Calculated properties

We ran DFT-PBE on Ca3Al2N4 (C2/c) (+1% uniaxial strain along [001]) and found that its calculated E_gap is 2.6 eV. We ran HSE06@PBE on a 2D form of Ga6Te3Se2S (+3% biaxial strain in its plane) and found that its calculated E_gap is 1.8 eV. When Ca2PbZrO6 (No. 225) is calculated with GW (G0W0 from PBE), the calculated E_gap is 4.0 eV. Measurements on La2O3 (P-3m1) find a band gap of 5.5 eV (optical edge). We ran DFT-r2SCAN on La2O3 (lanthanum oxide) (No. 191) (started as P321) and found that its calculated E_gap is 1.8 eV. When Sn3C2Si (P3m1) is calculated with DFT-PBEsol, the calculated E_gap is 0.0 eV. Experimentally, unstrained WO3 (phase not stated) has a band gap of 2.8 eV (orthorhombic). We ran HSE06@PBE on alpha-tungsten trioxide (No. 129) (-3% biaxial strain in the (001) plane) and found that its calculated E_gap is 2.2 eV. When GaAl2As3 (No. 44) (+3% biaxial strain in the (001) plane) is calculated with PBE+D3(BJ), the calculated E_gap is 1.0 eV. We ran LAK on FeCoB2 (Pmn21) (+1.5% biaxial strain in the (010) plane) and found that its calculated E_gap is 0.0 eV. Experimentally, GaN (F-43m) has a band gap of 3.3 eV (zincblende, 0 K, direct). When zinc-blende gallium nitride is calculated with DFT (LDA), the calculated E_gap is 1.7 eV. In the lab, unstrained In0.75Ga0.25As (alloy, F-43m) shows a band gap of 0.57 eV (12 K, band-to-band photoluminescence peak). When In3GaAs4 (No. 25) (+2% biaxial strain in the (001) plane, other dimensions held) is calculated with DFT-PBEsol, the calculated E_gap is 0.0 eV. We ran DFT-PBE on InAl4P5 (No. 160) (-3% uniaxial strain along [0001]) and found that its calculated E_gap is 1.2 eV. As measured, unstrained SiC (6H, P63mc) has a band gap of 2.9 eV (300 K, indirect). When 6H-silicon carbide (+1.5% uniaxial strain along [0001]) is calculated with DFT-HSE06, the calculated E_gap is 2.9 eV.